| Formula | Symmetry | System | Functional | Remark | Result | measured |
|---|---|---|---|---|---|---|
| anti-CdI2-type dititanium monoxide | P$\bar{3}$m1, no. 164 | (0001) in-plane biaxial strain of -1.5% | GFN1-xTB (tight binding) | - | V/N 12.3 A^3/atom | - |
| GaScYN$_{3}$ | Imm2, no. 44 | - | PBEsol0 | - | calculated VBM–CBM gap 2.63 eV | - |
| AlIn$_{2}$N$_{3}$ | Immm, no. 71 | at the lattice parameters of Sc$_{2}$AlN$_{3}$ | SevenNet-l3i5+D3(BJ) (machine-learned potential) | - | bulk modulus B 321 GPa | - |
| CoMo | Pm-3m | - | PBEsol | not the ground state | formation energy from the elements 0.31 eV per atom | - |
| NiSb (nickel monoantimonide) | F$\bar{4}$3m, no. 216 | - | LAK | doubtful: it includes the strain energy of another functional's geometry | formation energy from the elements 0.24 eV per atom | NiSb (P63/mmc): formation enthalpy = -70.6 kJ/mol (give or take 0.019, at 298 K, by direct synthesis calorimetry) |
| InCu$_{2}$ScO$_{4}$ | P$\bar{3}$m1, no. 164 | - | PBE | - | lattice parameter a 3.299 Å; unit cell dimension c 11.55 Å; mass per unit volume 5.352 g/cc; mean nearest-neighbour distance 1.922 Å | - |
| ScNbO$_{4}$ (scandium orthoniobate) | P$\bar{4}$m2, no. 115 | - | PBE0 | - | calculated VBM–CBM gap 4.09 eV | ScNbO4 (P2/c): optical gap = 4.8 eV (from a fit with excitons, not a Tauc plot, at room temperature, by diffuse reflectance, on a powder) |
| H2MnO2 | - | sheet | HSE06 | - | maximum site-projected spin moment 4.603 μB | - |